Simulation summary

BaAl2Ti2O8 (space group P-3) | HSE06 hybrid DFT | calculated band gap: 6.55 eV
SrNi$_{2}$SiGe (space group I4mm, no. 107) | DFT (PBEsol) | elastic constant C33: 103.9 GPa | elastic constant C44: 54.11 GPa | Poisson's ratio (Hill average): 0.263 | longitudinal speed of sound in a polycrystal: 4.904 km/s | transverse speed of sound in a polycrystal: 2.779 km/s | elastic Debye temperature: 359.8 K
KIBr$_{2}$ (space group R$\bar{3}$m, no. 166) | PBE0-1/3+SOC | calculated band gap: 4.00 eV
Sr$_{2}$Zr$_{3}$O$_{8}$ (space group C2/m, no. 12), at p = 4 GPa | HSE06 hybrid DFT | mean electron effective mass: 1.17 m_e
RbLiGeF$_{6}$ (space group P312, no. 149) | HSE06 hybrid DFT | formation energy: -2.88 eV/atom
Ba2MgCd4Al3 (space group P-4m2) | DFT (PBEsol) | formation energy: -0.22 eV/atom
C13H12N2O2 (space group P-1), at 1 GPa | r2SCAN+D3(BJ) | volume: 8.5 Å³/atom; vs experiment: C13H12N2O2 (P-1) at ambient pressure: volume 10.06 Å³/atom (298 K, diffraction)
Ti$_{2}$CuAl$_{2}$ (space group I4mm, no. 107), (001)-plane biaxial strain: +1% | PET-MAD-S 1.6 (machine-learned potential) | volume: 15.1 Å³/atom
VSn$_{4}$S$_{6}$Se$_{4}$ (space group P3m1, no. 156) | DFT-LDA (remark: doubtful: it includes the strain energy of another functional's geometry) | formation energy: -0.50 eV/atom
Hf$_{2}$ZrNbS$_{8}$ (space group P3m1, no. 156), at p = 8 GPa | r2SCAN+D3(BJ) | lattice constant a: 3.473 Å | lattice constant c: 21.64 Å | density: 5.861 g/cm³ | mean distance to the nearest neighbour: 2.488 Å | shortest distance from Zr to its first shell of neighbours: 2.504 Å | longest distance from Zr to its first shell of neighbours: 2.507 Å
Ta$_{3}$Hg (space group Pm$\bar{3}$n, no. 223) | HSE06 hybrid DFT | volume: 18.3 Å³/atom
InAg6Al (space group P4/mmm) | GAM (remark: without LO-TO splitting) | highest zone-center phonon frequency: 239 cm-1